Simulation summary

| formula | symmetry | case | theory | remark | result | lab value |
|---|---|---|---|---|---|---|
| tetragonal FHK2 | No. 123 | - | PBE | - | mean electronic dielectric constant ε∞ 2.349; directionally averaged long-wavelength refractive index 1.532; birefringence Δn (ne − no) -0.009 | - |
| trigonal AgNiSn2 | No. 164 | - | PBE | - | electronic density of states near the Fermi level (within about 0.2 eV) 0.447 states/eV per atom; average vF 7.531 10⁵ m/s; ħω_p (directional average) 6.261 eV; free-carrier plasma energy in the ab plane 6.917 eV; intraband plasma energy for polarisation parallel to the c axis 4.682 eV; orientation-averaged ρλ product 10.95 10⁻¹⁶ Ω m² | - |
| Rb | Im-3m | - | r2SCAN | - | electronic density of states near the Fermi level (within about 0.2 eV) 0.827 states/eV per atom; average vF 8.174 10⁵ m/s | - |
| BaHfCCl | R3m | - | PW91 | - | calculated E_gap 0.00 eV | - |
| wurtzite InAs | P63mc | - | PBE | - | polycrystalline transverse sound velocity 2.131 km s⁻¹; elastic-constant Debye temperature TD 228.6 K | InAs (F-43m): transverse speed of sound = 2.35 km/s; InAs (sphalerite, F-43m): Debye temperature = 249 K |
| Sn3Se5Te | - | sheet, on the lattice of Mo3Se5Te | PBEsol | - | electronic density of states near the Fermi level (within about 0.2 eV) 0.364 states/eV per atom | - |
| Mg3Ag2Se4 | P-43m | - | PBEsol | without LO-TO splitting | highest optical phonon frequency at Γ 280 cm^-1 | - |
| hexagonal SSeZr | No. 186 | - | r²SCAN+D3(BJ) | - | atomic volume 24.4 Å^3/atom | - |
| rhombohedral CN3Ti4 | No. 166 | in the unit cell of Hf4CN3 | PBEsol | - | ⟨dNN⟩ 2.244 Å; mean Ti-site bond distance (CN = 6) 2.261 Å | - |
| body-centered cubic Nb | - | - | revPBE | - | total DOS at the Fermi energy 1.561 states/eV per atom; average vF 5.679 10⁵ m/s | - |
| L10 TiGa | P4/mmm | +2.4% uniaxial strain along [001], other dimensions held | PBE | - | electronic density of states near the Fermi level (within about 0.2 eV) 0.741 states/eV per atom; average vF 4.105 10⁵ m/s; E_strain 4.438 meV atom⁻¹; uniaxial stress (tension positive) 4.214 GPa | - |
| Li2Ca2AsSb | P4mm | - | PBEsol | - | CBM effective mass 0.58 m0 | - |
| cubic Al3Au | No. 225 | - | PBE | - | average vF 9.991 10⁵ m/s | - |
| monoclinic RhRu | No. 5 | under an applied pressure of 4 GPa | PBEsol | - | atomic volume 13.3 Å^3/atom | - |
| cubic perovskite F3KMg | No. 221 | - | PBEsol+D3(BJ) | - | calculated E_gap 7.31 eV | - |
| β-Y2Si2O7 | C2/m | -1% biaxial strain in the (100) plane | PBEsol | - | atomic volume 12.8 Å^3/atom | unstrained Y2Si2O7 (C2/m): volume = 12.92 Å³/atom (280 K, diffraction) |
| wurtzite CdTe | No. 186 | +0.8% biaxial strain parallel to (0001) | PBEsol | - | unit-cell parameter a 4.606 Å; c lattice constant 7.447 Å; ρ 5.827 g/cm3; ⟨dNN⟩ 2.810 Å; d_min(Cd–first shell) 2.810 Å; longest Cd bond length in the first coordination shell 2.812 Å | unstrained CdTe (hexagonal, P63mc): a = 4.57, c = 7.47 Å; unstrained CdTe (wurtzite, P63mc): density = 5.9 g/cm³ (300 K) |
| rhombohedral O3SnZn | No. 155 | under an applied pressure of 15 GPa | r2SCAN | - | calculated minimum direct band gap 2.212 eV | O3SnZn (R-3) at ambient pressure: band gap = 3.7 eV (powder, optical absorption) |
| InGa3Se4 | Cm | +1.6% biaxial strain in the (100) plane | GLLB-SC | - | calculated E_gap 0.98 eV | - |
| PbCdHgSn2S5 | I4mm | - | PBE | - | atomic volume 24.1 Å^3/atom | - |
| ordered MoS0.5Se1.5 | - | free-standing 2D crystal, biaxially strained in plane by +2.25% | HSE06@PBE | - | calculated minimum direct band gap 1.918 eV | - |
| Hf3ZrC2N2 | C2/m | -1.2% biaxial strain in the (001) plane | PBE | - | electronic density of states near the Fermi level (within about 0.2 eV) 0.240 states/eV per atom; E_strain 6.383 meV atom⁻¹; half-trace of the in-plane stress tensor (compression negative) -6.984 GPa | - |
| Hf2ZrNbN4 | Cmmm | -3% uniaxial strain along [001] | PBEsol | - | atomic volume 11.1 Å^3/atom | - |
| hexagonal ordered Ta0.8Nb0.2P | No. 187 | - | r2SCAN | - | wavenumber of the lowest-lying optical phonon at the Brillouin zone centre (negative if imaginary) 83.40 cm^-1 | - |